Computed values

Compound; Space group; System; Theory; Result; experiment
cubic La₃YO₆; No. 206; wavelength: 193, thickness: 2000, diameter: 80, bias: 5, gap: HSE06, bands: semilocal; a photodiode's simulation (drift-diffusion, with HSE06's gap and AMSET on r2SCAN's bands); "bandwidth (BW) as a photodiode 3.82 GHz; quantum efficiency η at λ = 193 nm 100 %; bandwidth-efficiency product (BEP) 3.82 GHz; photodiode saturation current density 452.2 A/cm²"; -
tetragonal Rh₄Zn₃Sb; No. 139; -; DFT-r2SCAN; ΔEf -0.5 eV/atom; -
tetragonal NaGaSnS₄; No. 82; -; r2SCAN, harmonic; "r2SCAN-calculated lowest optical vibrational frequency at Γ (minus sign for imaginary modes) 85 cm⁻¹; highest optical phonon frequency at the Gamma point calculated with r2SCAN without LO/TO splitting 369 cm⁻¹; lowest r2SCAN phonon frequency at zone-boundary points q = G/2 (negative if imaginary) 13 cm⁻¹; r²SCAN minimum phonon frequency (negative if imaginary, otherwise set to 0) 0 cm⁻¹; highest phonon frequency calculated with r2SCAN 396 cm⁻¹; mean phonon wavenumber at the r²SCAN level 201 cm⁻¹"; -
LiMnCl3; R-3; -; DFT-HSE06; "ω_max(Γ) in HSE06 without LO-TO splitting 263 cm⁻¹; HSE06 differential Raman cross section per unit volume of the most intense peak above 50 cm⁻¹ 21.4 10⁻⁹ per cm and steradian; total Raman dS/dΩ (HSE06, non-LO modes with ω > 50 cm⁻¹) 79.5 10⁻⁹ per cm and steradian; area of the most intense Raman band as a percentage of the total spectral area (HSE06) 27 %"; -
monoclinic Ni₃Pt₂B₂; No. 12; -; DFT-r2SCAN; "second-largest principal plasma energy ħω_p as a fraction of the largest 0.86; solar absorptivity of a planar surface 37 %; daylight transmittance at a film thickness of 10 nm 26 %; localised surface plasmon Q factor (−ε1/ε2) for 633 nm light 0.31; reflectance at 633 nm 61 %; polarised reflectance contrast ΔR at 633 nm 9 points"; -
Ti5Te4; I4/m; no spin; DFT-r2SCAN; atomic volume 22 Å³ per atom; Ti5Te4 (I4/m): volume 21.65 Å³/atom (diffraction)
MgCd7O8; P3m1; -; r2SCAN's bands fitted to HSE06's (with spin-orbit coupling); input bandgap (HSE06+SOC) 1.44 eV; -
tetragonal CrTiTaO₆; No. 102; -; r2SCAN+U; net magnetic moment μ 0.0 μB/atom; -
orthorhombic LaRu₂C₂; No. 70; -; DFT-r2SCAN; "electrical resistivity of a square nanowire 8 nm wide at 300 K (r2SCAN, with any SOC correction) 62.8 micro-ohm cm; τ_Drude (300 K, r2SCAN, SOC-corrected where applicable) 5.1 fs; phonon contribution to the resistivity at 77 K from Ziman's formula with the r2SCAN functional and any spin-orbit coupling (SOC) correction 11.85 micro-ohm cm; plasma energy ħω_p calculated with r2SCAN, including any SOC shift 3.51 eV; relative increase in electron-phonon resistivity with temperature at 300 K in r²SCAN (spin-orbit correction included, if any) 0.386 % per K; resistivity anisotropy ρ_max/ρ_min (r2SCAN, with any spin-orbit correction) 2.81"; -
orthorhombic Y₂CdPb₃; No. 65; -; DFT-r2SCAN; "shear modulus μ 27 GPa; Young's modulus 70 GPa"; -
NpPt4Ag; F-43m; -; r2SCAN+rVV10; "max. atomic moment 3.25 μ_B; saturation magnetisation μ_0M_s 0.00 T; absolute DOS spin polarization at EF 0.00 %; FM stabilisation energy against the most favourable competing order -15 meV per magnetic atom"; -
trigonal Cd₃Te₂S; No. 156; -; HSE06+D3; ΔEf -0.5 eV/atom; -